Calculated properties

| crystal | symmetry | system | measured | theory | remark | electron work function [eV] |
|---|---|---|---|---|---|---|
| AgAu | P4/mmm | (101) surface, 14.1 Å film | - | DFT (r2SCAN) | - | 4.7 |
| ordered GeSe$_{0.75}$Te$_{0.25}$ | - | Li$_{Ge}$ (next to 2 Se and 1 Te) in a sheet, 1/16 substitution | - | WC | doubtful | 4.4 |
| hcp Al(10$\bar{1}$0) surface | - | 9.8 Å thin film | Al (Fm-3m): work function 4.41 eV | DFT (r2SCAN) | - | 4.2 |
| W$_2$HfMoS$_4$Se$_4$ | Pm | two-dimensional crystal, layer count 1 | - | DFT (LDA) | - | 5.9 |
| NiSi | - | slab model of the (001) surface, approximately 11 Å thick, with Pt on the outermost Ni sites | - | DFT-PBEsol | - | 4.7 |
| HfZrSe$_2$Te$_2$ | Pm | two-dimensional crystal, 2-layer | - | DFT (LDA) | doubtful | 5.1 |
| γ′-Cu$_3$Al(100) surface | - | 8.3 Å thin film | - | DFT (LDA) | - | 5.1 |
| HfZrCrN$_3$(110) surface | I4mm | 6.7 Å thin film | - | DFT-PBE | - | 2.6 |
| WGeSi(110) surface | I4mm | 4.6 Å thin film | - | DFT (LDA) | - | 4.7 |
| orthorhombic WTe$_2$ | - | two-dimensional crystal, 2-layer | WTe2 (Pmn21): work function 4.9 eV ((001) face, laser ARPES) | rev-vdW-DF2 | - | 4.4 |
| gamma-CuTi-type ZrAg(110) surface | - | 4.9 Å thin film | - | DFT-PBEsol | - | 4.1 |
| ordered Ta$_{0.5}$Nb$_{0.5}$Ru(100) surface | P2/m | 9.0 Å thin film | - | DFT-PBEsol | - | 4.5 |
| Hf2Zr2Te4SSe3 | - | sheet | - | DFT-PBEsol | - | 5.0 |
| MoCrAl(110) surface | I4mm | 6.5 Å thin film | - | DFT-PBEsol | doubtful | 4.9 |
| NbW$_3$S$_4$Se$_4$ | - | two-dimensional crystal | - | DFT (LDA) | - | 5.7 |
| dhcp Co(10$\bar{1}$0) surface | - | 8.6 Å thin film | Co (phase not stated): work function 5 eV (typical literature value) | DFT (r2SCAN) | - | 4.8 |
| Ru2B3 | P63/mmc | (10-10) surface, 7.5 Å film | - | r2SCAN+D3(BJ)-ATM | - | 5.0 |
| TaMoTe$_4$ | - | two-dimensional crystal | - | DFT (r2SCAN) | - | 5.1 |
| NbSiAs | P4/nmm | (100) surface, 7.0 Å film | - | DFT-PBE | - | 4.4 |
| ZrPtSi(010) surface | Pnma | 5.9 Å thin film | - | DFT-PBE | - | 4.4 |
| TiNbO$_4$(010) surface | Cmmm | 10.1 Å thin film | - | DFT-PBE | - | 4.1 |
| rutile VO$_2$(100) surface | - | 11.3 Å thin film | VO2 (P21/c): work function 4.81 eV | DFT (r2SCAN) | - | 6.0 |
| HfVS$_4$ | P2/m | two-dimensional crystal, layer count 1 | - | DFT (LDA) | - | 6.0 |
| TaNbCN(010) surface | Cm | 7.5 Å thin film | - | DFT (r2SCAN) | - | 4.3 |
| TaWN$_2$(100) surface | Imm2 | 7.3 Å thin film | - | vdW-DF | - | 4.3 |
| AuCu$_2$Sn$_3$(110) surface | C2/m | 8.2 Å thin film | - | DFT (LDA) | - | 4.5 |
| CuCrSe$_2$(11$\bar{2}$0) surface | R3m | 5.5 Å thin film | - | DFT (LDA) | - | 5.1 |
| WCoAl(0001) surface | P3$_1$12 | 8.5 Å thin film | - | DFT-PBE | - | 4.5 |
| TiO(10$\bar{1}$0) surface | P$\bar{6}$2m | 11.4 Å thin film | TiO (phase not stated): work function 4.7 eV (photoemission spectroscopy) | DFT-PBE | - | 3.7 |
| Mn$_2$Fe$_3$(010) surface | Fmmm | 7.8 Å thin film | - | DFT-PBEsol | - | 5.0 |
| TaWGe$_2$Si$_2$(100) surface | C2/m | 12.3 Å thin film | - | DFT (r2SCAN) | - | 4.4 |
| CsCl-type SiRu | Pm-3m | (110) surface, 8.2 Å film | - | DFT (r2SCAN) | - | 4.9 |